Calculated properties

formula  space group  case  theory  volume [Å³ per atom]  measured
Ge₂N₂O  #36  biaxial ε_∥ = +0.5%, (001) plane  PET-OMat-S (machine-learned potential)  14  unstrained Ge2N2O (Cmc21): volume 13.68 Å³/atom (diffraction)
TiSeTe  #164  biaxial ε_∥ = -1%, (0001) plane  DFT (LDA)  23  -
KLaZr₂O₆  #121  biaxial ε_∥ = -3.6%, (001) plane  DFT-PBEsol  13  -
BaSr2Ru3O9  P4/mmm  +1% biaxial strain in the (100) plane  DFT-PBEsol  12  -